DFT results

r2SCAN run on cubic AlCuPdRh in F-43m, #216 finished: E_f = -0.64 eV atom⁻¹
HSE06 run on orthorhombic AlGa2PtLa in Imm2, #44 finished: calculated electronic band gap = 0.00 eV
PBEsol run on tetragonal ordered Sc0.5Al0.5N in P4/nmm, #129, under an applied pressure of 4.5 GPa finished: volume per atom = 9.7 Å³ per atom
PBEsol run on monoclinic AgYSe2 in P2/m, #10 finished: calculated lowest direct bandgap = 1.480 eV
r²SCAN+rVV10 run on orthorhombic Mo2TiVTe8 in Pmm2, #25 finished: volume per atom = 26.0 Å³ per atom
HSE06 run on CsNaMg2As2 in P4mm finished: volume per atom = 29.2 Å³ per atom
mBEEF run on rhombohedral WB2 in R-3m, #166 finished: calculated electronic band gap = 0.00 eV [experimental value: WB2 (P63/mmc): band gap = 0 eV (metallic, no gap)]
HLE17 run on monoclinic Mn3MgSeSTe2 in Pm, #6, constrained to the MgCd3SeSTe2 lattice finished: maximum site-projected spin moment = 4.565 μ_B
MACE-MPA-0 (machine-learned potential) run on hexagonal WAs2 in P-6m2, #187 finished: volume per atom = 18.9 Å³ per atom
MACE-MPA-0 (machine-learned potential) run on rhombohedral Au3Ca2Si in R-3m, #166 finished: bulk modulus B = 73 GPa
MACE-MPA-0 (machine-learned potential) run on tetragonal HgPb4S5 in I4, #79 (remark: without LO-TO splitting) finished: top zone-centre optical mode = 220 cm⁻¹
PBEsol run on Lu2BiSbO6 in R3 finished: volume per atom = 15.3 Å³ per atom
r2SCAN run on GeSi2 in I41/amd, +1.6% biaxial strain in the (001) plane finished: volume per atom = 21.3 Å³ per atom
r2SCAN run on monoclinic AuCuBa4O4Cl2 in C2/m, #12 (remark: doubtful) finished: harmonic average of the effective mass of holes over crystal directions = 9.110 m_e
PBEsol run on monoclinic TaAsS in P21/c, #14 finished: lowest optical phonon frequency at Γ (imaginary shown as negative) = 38.40 cm⁻¹
PBEsol run on CaCu2SiS4 in I-42m, +1.6% uniaxial strain along [100], other dimensions held finished: calculated lowest direct bandgap = 1.869 eV